Simulation summary

[r²SCAN+rVV10] K2AgPu2S6 in C2/m: cell volume per atom = 27.2 Å^3/atom
[r²SCAN+rVV10] SnTe3 in Cmcm, orthorhombic: cell volume per atom = 31.9 Å^3/atom
[r2SCAN] YPdP in Pnma: cell volume per atom = 17.9 Å^3/atom
[r2SCAN] CrNi12Ga3 in P4/mmm, tetragonal: cell volume per atom = 11.0 Å^3/atom
[r²SCAN+U] PuO2(SO4) in P21/c: cell volume per atom = 16.4 Å^3/atom
[r2SCAN] LiAmF4 in I41/a, tetragonal: cell volume per atom = 13.1 Å^3/atom
[r2SCAN] Zn5In in Cmmm, orthorhombic: cell volume per atom = 16.2 Å^3/atom
[r2SCAN] Ho5Ga3 in P4/ncc, tetragonal: cell volume per atom = 25.0 Å^3/atom
[r²SCAN+U+rVV10] Ca2PbCoCl8 in P2/m, monoclinic: cell volume per atom = 26.3 Å^3/atom
[r²SCAN+U+rVV10] Cs3InCr2Cl9 in P-3m1: cell volume per atom = 26.9 Å^3/atom
[r2SCAN] Ag3Mg2USe6 in C2/m, monoclinic: cell volume per atom = 22.3 Å^3/atom
[r2SCAN] TaPd3Pt4 in I4/mmm, tetragonal: cell volume per atom = 15.3 Å^3/atom
[r²SCAN+rVV10] AgAu2InTe4 in I-42m, tetragonal: cell volume per atom = 31.2 Å^3/atom
[r²SCAN+rVV10] Cs3Br2F in Cmcm: cell volume per atom = 38.8 Å^3/atom
[r2SCAN] Li2NpHfO6 in P21/c, monoclinic: cell volume per atom = 11.7 Å^3/atom
[r2SCAN] LaPd6Sb3 in P1, triclinic: cell volume per atom = 19.8 Å^3/atom
[r2SCAN] LaPu2O6 in Immm, orthorhombic: cell volume per atom = 13.5 Å^3/atom
[r²SCAN+U] Na5Cr3F14 in P21/c, monoclinic: cell volume per atom = 12.3 Å^3/atom; vs experimental value: volume 12.55 Å³/atom (293 K, diffraction)
[r2SCAN] Pd6InGa in P4/mmm, tetragonal: cell volume per atom = 15.3 Å^3/atom
[r2SCAN] Ca2Pd3PtSi4 in P-4m2, tetragonal: cell volume per atom = 17.4 Å^3/atom
[r²SCAN+rVV10] RbTlSb in C2/m: cell volume per atom = 36.4 Å^3/atom
[r²SCAN+rVV10] InCrTe2 in R3m, rhombohedral: cell volume per atom = 27.2 Å^3/atom
[r2SCAN] HfCoSn in P-62m, hexagonal: cell volume per atom = 17.2 Å^3/atom
[r2SCAN] K2MgZn3F12 in R-3m, rhombohedral: cell volume per atom = 14.8 Å^3/atom